Simulation summary

According to SCAN, BaMn2Sb2 (space group No. 139) has a volume of 27.6 Å³ per atom.
According to OFR2, Tl2TeI6 (space group No. 14) has a lattice constant a of 7.664 Å, a lattice constant b of 8.359 Å, a lattice constant c of 13.439 Å and a cell angle β of 124.05 degrees. In the lab, it shows a = 7.765, b = 8.174, c = 13.756 Å (X-ray powder diffraction, on the paper's own axes).
According to revPBE+D3, bromargyrite (AgBr) has a formation energy of -0.27 eV per atom. Measurements on it find a formation enthalpy of -0.52013 eV/atom (298 K).
According to BLYP, rock-salt BaS (space group Fm-3m) has an electronic permittivity of 4.52. Experiment gives BaS (Fm-3m) an electronic permittivity of 4.5 (rock-salt).
According to r2SCAN+D3, kyawthuite (BiSbO4) has a highest phonon at Γ with LO-TO splitting of 779 cm⁻¹.
According to DFT (PBE), rock-salt EuSe (space group Fm-3m) has a lattice constant a of 6.109 Å. Experimentally, it has a = 6.194 Å (cubic, 298.15 K).
According to r2SCAN+D4, CsCl-type CsI (space group Pm-3m) (remark: without LO-TO splitting) has a highest zone-center phonon of 60 cm⁻¹. In the lab, it shows a highest zone-centre phonon of 63.7 cm⁻¹ (give or take 1.7).
According to BEEF-vdW, monoclinic WO2 has a lattice constant a of 5.623 Å, a lattice constant b of 4.949 Å, a lattice constant c of 5.721 Å and a cell angle β of 120.61 degrees. In the lab, it shows a = 5.557, b = 4.899 Å (single crystal, 104 K, synchrotron single-crystal X-ray diffraction, on the paper's own axes).
At the optB86b-vdW level, C54 TiSi2 (space group No. 70) shows a lattice constant a of 4.799 Å, a lattice constant b of 8.247 Å and a lattice constant c of 8.545 Å. When TiSi2 (Fddd) is measured, a = 4.8, b = 8.268, c = 8.552 Å (diffraction, on the paper's own axes).
At the HSEsol level, rutile SnO2 (space group P42/mnm) (remark: the highest of several in any direction) shows a LO phonon at Γ of 770 cm⁻¹.
According to r2SCAN+D3, SrFe12O19 (space group P63/mmc) (remark: D3 may have made this false) has a volume of 10.6 Å³ per atom. As measured, it has a volume of 10.39 Å³/atom (diffraction).
According to vdW-DF2, alpha-Bi has a longitudinal speed of sound of 2.03 km/s, a transverse speed of sound of 1.08 km/s and a Debye temperature of 96.6 K. Experiment gives Bi (R-3m) a longitudinal speed of sound of 2200 m/s, or 2.2 km/s (polycrystal), a transverse speed of sound of 1.1 km/s (polycrystal, 293 K) and a Debye temperature of 119 K (low-temperature value).
According to G0W0 and the Wannier-Mott model, for the lowest exciton, which may be dark or indirect, Cs2ZnGe3Te8 (space group No. 19) (on the r2SCAN+rVV10 structure) (remark: with the binding by the Wannier–Mott model) has a calculated optical gap of 1.36 eV. As measured, it has a band gap of 1.07 eV (orthorhombic).
At the r2SCAN+D4 level, Sr2InNbO6 (space group No. 14) shows a calculated band gap of 4.25 eV.
At the r2SCAN, at 300 K with vibrations level, reedmergnerite (NaSi3BO8) shows a volume of 11.5 Å³ per atom. As measured, it has a volume of 11.33 Å³/atom (diffraction).
According to mBJ, antifluorite K2Se (space group Fm-3m) (on the r2SCAN+rVV10 structure) has a calculated band gap of 4.35 eV.